Calculated properties

Q: What does PBE give for Cs2PtCl6 (Fm-3m, No. 225)?
A: The mean atomic volume is 33.0 Å3/atom.
In the lab, it shows a volume of 29.35 Å³/atom (diffraction).